First-principles data

With PBE+D3(BJ), we obtain for Hf2SSe2Te in Cm (-2.4% uniaxial strain along [001]) a density of states within about 0.4 eV of the Fermi level of 0.160 states/eV per atom, an energy relative to the unstrained cell of 4.746 meV/atom and a uniaxial stress, positive in tension of -2.378 GPa. With LDA, we obtain for HfNF in F4̄3m (remark: without LO-TO splitting) a highest zone-center phonon frequency of 566 cm⁻¹. Calculations on Li2NbBiO6 in R3 with PBE0@PBE yield a calculated band gap of 3.52 eV. Calculations on a 2D slab of BiSbS₃ (+1.6% biaxial strain in its plane) with PBEsol yield an electron affinity of 5.22 eV. With SevenNet-l3i5 (machine-learned potential), we obtain for NbZrC in P3m1 a lowest optical phonon at the zone centre (negative if imaginary) of 152.0 cm⁻¹. Calculations on ThFe2 in Fd-3m (at 9 GPa) with LDA (VWN) yield a net magnetic moment of 0.93 μB per atom. Calculations on rock-salt zinc oxide in Fm3̄m (-1.6% biaxial strain in the (001) plane) with PBEsol yield a lowest optical phonon at the zone centre (negative if imaginary) of 153.4 cm⁻¹, a mean electronic relative permittivity of 5.348, a long-wavelength refractive index (mean over directions) of 2.313 and a birefringence (extraordinary less ordinary index) of 0.002. In experiments on unstrained ZnO (P63mc), the refractive index is 2.1 (at 525 nm, approximate, for 500-550 nm). In experiments on unstrained ZnO (wurtzite, P63mc), the electronic permittivity is 3.75. In experiments on unstrained ZnO (zincite, P63mc), the size of the birefringence is 0.016 (at 589 nm, natural crystal, 99.63% ZnO). With WC, we obtain for VFe2Al in Fm-3m (+2% biaxial strain in the (110) plane) a lowest optical phonon at the zone centre (negative if imaginary) of 235.7 cm⁻¹. Calculations on HfNiRbF₇ in Cmcm with PBE+U yield a net magnetic moment of 0.20 μB per atom. With PBE, we obtain for Mn₂CuAuAs₂ in P4̄m2 a density of states within about 0.2 eV of the Fermi level of 0.463 states/eV per atom, a spin polarisation near the Fermi level of -2.35 % and a largest spin moment on one atom of 3.447 μB. Calculations on CuCo in P6̄m2 (+1.5% biaxial strain in the (10-10) plane) with PBEsol yield a density of states within about 0.2 eV of the Fermi level of 1.023 states/eV per atom, a mean Fermi velocity of 3.143 10⁵ m/s, a spin polarisation near the Fermi level of -65.66 %, a largest spin moment on one atom of 1.591 μB, an energy relative to the unstrained cell of 4.121 meV/atom and a mean in-plane stress, positive in tension of 4.535 GPa. With HSE06@PBE, we obtain for zinc aluminate spinel in Fd3̄m a calculated band gap of 5.68 eV. With rev-vdW-DF2, we obtain for alpha-germanium selenide in Pnma (-3% biaxial strain in the (100) plane) a longest distance from Ge to its first shell of neighbours of 2.595 Å and a strain normal to the (100) plane of 0.798 %. With PBEsol, we obtain for Sr2Mn2O5 in Pbam (remark: not the ground state) a volume of 12.5 Å³ per atom. As measured, it has a volume of 12.58 Å³/atom (diffraction). With LDA, we obtain for KMgSb in P4/nmm (-3% biaxial strain in the (001) plane, other dimensions held) (remark: doubtful) a lowest optical phonon at the zone centre (negative if imaginary) of 78.31 cm⁻¹. With r2SCAN, we obtain for AlSc₂N₃ in R3 an elastic Debye temperature of 617.6 K. Calculations on SnGeSeTe in R3m (-1% biaxial strain in the (11-20) plane) with PBE (remark: doubtful: the gap is so narrow that the bands may be inverted) yield a mean electron effective mass of 0.35 electron masses. With PBE, we obtain for wurtzite copper hydride (+1% biaxial strain in the (10-10) plane) an energy relative to the unstrained cell of 0.782 meV/atom and a mean in-plane stress, positive in tension of 1.633 GPa. Calculations on Sn₃Ge₂Pb in P3m1 with revPBE yield a volume of 34.5 Å³ per atom. Calculations on rock-salt HfN in Fm-3m with RPBE yield a density of states within about 0.2 eV of the Fermi level of 0.310 states/eV per atom and a mean Fermi velocity of 10.74 10⁵ m/s. Calculations on ScGa2AlO6 in R3 with HSE06 yield a calculated smallest direct gap of 5.580 eV. Calculations on Hf₃PbBa₂O₉ in P4/mmm (+0.75% biaxial strain in the (110) plane) with PET-OMat-S (machine-learned potential) yield a volume of 14.8 Å³ per atom. Calculations on a sheet of Sb2S3 (-0.8% uniaxial strain along a shortest lattice vector) with PBE yield a mean distance to the nearest neighbour of 2.718 Å, a height between the outermost atoms of 6.535 Å, a shortest distance from S to its first shell of neighbours of 2.672 Å, a longest distance from S to its first shell of neighbours of 2.905 Å and a transverse strain in the plane of 0.212 %. With PBE, we obtain for CdPbSe₂ in R3̄m (remark: without LO-TO splitting) a highest zone-center phonon frequency of 145 cm⁻¹.